calcium pernitride (I4/mmm) by r2SCAN => mean density of states in a window of roughly ±0.2 eV centred on E_F 0.436 states/eV per atom, Fermi velocity averaged over the Fermi surface 5.553 10⁵ m/s
RuO2 (P42/mnm) by PET-MAD-S 1.6 (machine-learned potential) => volume 10.4 Å3/atom; vs lab value: volume 10.45 Å³/atom (diffraction)
SnSiC2 (P63mc), [0001] axis strained by -1.5%, remaining dimensions unchanged by SCAN (remark: doubtful: it includes the strain energy of another functional's geometry) => elastic strain energy -0.601 meV atom⁻¹
TaTiO4 (Cmmm) by PBE => mean density of states in a window of roughly ±0.2 eV centred on E_F 0.522 states/eV per atom, spin polarisation of the electronic states near the Fermi level 58.74 %, largest single-site spin moment (m_max) 0.508 Bohr magnetons
MgPt2 (Fd-3m) by PET-OMAD-S (machine-learned potential) => ΔE_f -0.56 eV atom⁻¹
C (Fd-3m) by r2SCAN => Hill-averaged Poisson ratio 0.068, Vickers hardness predicted by an empirical model 83.30 GPa, longitudinal sound velocity v_l (polycrystalline) 18.32 km/s, S-wave velocity of the polycrystalline material 12.47 km/s, Debye temperature from elastic constants 2276 K; vs lab value: Poisson's ratio 0.07 (diamond, indenter), Vickers hardness 7000 kgf/mm² (diamond), longitudinal speed of sound 18350 m/s (diamond, 293 K), transverse speed of sound 12.31 km/s (cubic, 298 K, quasi-isotropic), Debye temperature 1860 K (diamond)
Ag4CuNiGe2 (Pmm2) by MACE-MPA-0 (machine-learned potential) => volume 16.1 Å3/atom
hexagonal gallium(II) telluride (P63/mmc) by PBE+D3(BJ) => volume 29.9 Å3/atom; vs lab value: GaTe (C2/m): volume 29.94 Å³/atom (diffraction)
MgZnO2 (Pmn21) by r2SCAN => arithmetic mean of the Voigt and Reuss shear moduli 46.57 GPa, modulus of elasticity (Hill average) 125.5 GPa
CdPb5O6, 2D sheet, in-plane uniaxial ε = +1%, ⊥ shortest lattice translation by PBEsol => elastic strain energy 0.086 meV atom⁻¹, uniaxial stress (tension positive) 0.083 N/m
Al3SbAs2 (P3m1), biaxially strained by -4.5% in the (0001) plane, cell otherwise fixed by PBE => theoretical E_gap 0.25 eV
HfTi4Se10 (P-3m1), under 3 GPa by GFN1-xTB (tight binding) (remark: doubtful: it relaxed to a cell whose proportions differ from the given one's by over 8%) => mean density of states in a window of roughly ±0.4 eV centred on E_F 0.938 states/eV per atom
nickel monoxide (R-3m), (11-20) in-plane biaxial strain of +3% by PBEsol (remark: doubtful) => reciprocal of the direction-averaged inverse hole effective mass 3.987 m_e; vs lab value: unstrained NiO (rocksalt, Fm-3m): hole mass 6 m_e
ZrTa2Ge3 (P-3m1) by r2SCAN => mean density of states in a window of roughly ±0.2 eV centred on E_F 0.467 states/eV per atom
MgZnBr4 (Cmmm) by SevenNet-0 (machine-learned potential) => softest optical mode frequency at q = 0 (negative if unstable) -78.40 cm⁻¹
PtNiSi2 (Pmc21), (001) in-plane biaxial strain of -0.75% by PBE => volume 13.6 Å3/atom